rock-salt NaBr: calculated and measured properties

Static dielectric constant: calculated: GGA-PBE 7.18; BLYP 8.41; GGA-PBEsol 6.514; r²SCAN+rVV10 5.63; r²SCAN+D3(BJ)-ATM 5.777; r²SCANh 6.08; r²SCAN 6.06; B3LYP 7.55; r²SCAN0 6.04; HSE 6.84; LDA 6.012; PBE+D3(BJ) 6.081; r²SCAN and r²SCAN+rVV10 5.69; PBE0 6.74 | expt.: 6.4; 6
C44: calculated: revPBE 9.25 GPa; rVV10 9.8 GPa; PET-MAD-S 1.6 (machine-learned potential) 10.94 GPa; LDA 10.05 GPa; vdW-DF-cx 8.57 GPa; revTPSS 9.7 GPa; HSE 10.3 GPa; GGA-PBE 9.58 GPa; GGA-PBEsol 9.28 GPa; r²SCAN 10.8 GPa; PBE0 10.2 GPa; PET-OMat-S (machine-learned potential) 10.15 GPa; OFR2 11 GPa; r²SCAN+rVV10 11 GPa | expt.: 9.9 GPa (NaCl type, single crystal, 298 K); 10.15 GPa (NaCl type, single crystal, 298 K, adiabatic)
Density: calculated: r²SCAN+rVV10 3.33 g/cm³; r²SCAN 3.265 g/cm³; GGA-PBE 3.108 g/cm³; r²SCAN0 3.26 g/cm³; GGA-PBEsol 3.277 g/cm³ | expt.: 3.203 g/cm³ (rock salt, 298 K, X-ray density)
Pressure slope of the gap: calculated: r²SCAN+rVV10 144 meV/GPa | expt.: 138 meV/GPa (NaCl structure, from shift of lowest exciton absorption peak, up to 3 kbar, UV absorption under pressure)
Young's modulus: calculated: PBE0 30.5 GPa; OFR2 36.2 GPa; r²SCAN+D3 36.8 GPa; r²SCAN 34 GPa; PET-OMAD-S (machine-learned potential) 30.83 GPa; HSEsol 32.2 GPa; LDA 36.22 GPa; r²SCAN+D4 35.1 GPa; GGA-PBE 28.27 GPa; SCAN 36.5 GPa; AM05 27.6 GPa; GGA-PBEsol 30.81 GPa; HSE 30.3 GPa; MACE-MPA-0 (machine-learned potential) 28.35 GPa | expt.: 29.26 GPa (NaCl structure, polycrystal, 298 K, Voigt-Reuss-Hill average of single-crystal constants, from single-crystal elastic constants)
Lattice constant a: calculated: PBE0 5.989 Å; B3LYP 6.054 Å; vdW-DF-cx 5.983 Å; r²SCAN-L 5.91 Å; OFR2 5.864 Å; GGA-PBEsol 5.929 Å; HSE 5.994 Å; BEEF-vdW 6.044 Å; LDA 5.783 Å; GGA-PBE 6.035 Å; revTPSS 5.996 Å; PBE+D3 5.897 Å; r²SCAN 5.933 Å; vdW-DF2 6.045 Å | expt.: 5.97 Å (298 K); 5.94 Å (NaCl structure, x-ray diffraction); 5.973 Å (rock salt); 5.96 Å (rock-salt (B1), 298 K)
Longitudinal speed of sound: calculated: rev-vdW-DF2 3.47 km/s; PET-OMat-S (machine-learned potential) 3.419 km/s; vdW-DF2 3.5 km/s; SCAN 3.57 km/s; vdW-DF-cx 3.407 km/s; PET-MAD-S 1.6 (machine-learned potential) 3.538 km/s; r²SCAN+D4 3.57 km/s; GGA-PBE 3.331 km/s; PBEsol+D3(BJ) 3.669 km/s; BEEF-vdW 3.38 km/s; GGA-PBEsol 3.401 km/s; LDA 3.595 km/s; r²SCAN 3.53 km/s; AM05 3.25 km/s | expt.: 3.284 km/s (298 K); 3.355 km/s (rock salt, 295 K, Hill average of single-crystal elastic constants, ultrasonic pulse)
Formation energy: calculated: MS2 -1.665 eV/atom; r²SCAN -1.807 eV/atom; r²SCAN-L -1.745 eV/atom; LDA -1.802 eV/atom; PBE0 -1.726 eV/atom; optB88-vdW -1.681 eV/atom; HSE -1.715 eV/atom; HSEsol -1.716 eV/atom; MACE-MPA-0 (a learned potential that was trained on PBE), at its own relaxed structure and not DFT's -1.584 eV/atom; SCAN -1.793 eV/atom; PET-OMat (a learned potential that was trained on PBE), at its own relaxed structure and not DFT's -1.587 eV/atom; PET-MAD (a learned potential that was trained on r²SCAN), at its own relaxed structure and not DFT's -1.809 eV/atom; GGA-PBE -1.66 eV/atom; SevenNet-l3i5 (machine-learned potential) -1.653 eV/atom | expt.: -361 kJ/mol, or -1.871 eV/atom (formation enthalpy, compiled standard enthalpy)
Lattice thermal conductivity at 300 K: calculated: Boltzmann equation in PET-MAD, on a structure that the potential relaxed and DFT didn't, by the Boltzmann equation in a learned potential 2.83 W/(m K); r²SCAN 3.259 W/(m K); GGA-PBEsol 2.943 W/(m K); r²SCAN+rVV10 3.7 W/(m K); PET-OMAD-S+D3(BJ) (machine-learned potential) 4.493 W/(m K); Boltzmann equation in r²SCAN+rVV10 3.72 W/(m K); PET-MAD-S 1.6 (machine-learned potential) 3.087 W/(m K) | expt.: 2.5 W/(m K) (thermal conductivity, 298 K); 2.38 W/(m K) (thermal conductivity, polycrystal, 273 K, pressed compact); 2.8 W/(m K) (thermal conductivity, 300 K)
LO phonon: calculated: HSE 201 cm⁻¹; r²SCAN 207 cm⁻¹; r²SCAN+rVV10 213 cm⁻¹; LDA 215 cm⁻¹; r²SCAN0 209 cm⁻¹; PBE0 202 cm⁻¹; BLYP 186 cm⁻¹; r²SCAN+D4 210 cm⁻¹; GGA-PBEsol 203 cm⁻¹; revPBE+D3 216 cm⁻¹; HSEsol 208 cm⁻¹; GGA-PBE 195 cm⁻¹; r²SCAN+D3 215 cm⁻¹; B3LYP 195 cm⁻¹ | expt.: 209 cm⁻¹ (infrared reflectivity oscillator fit)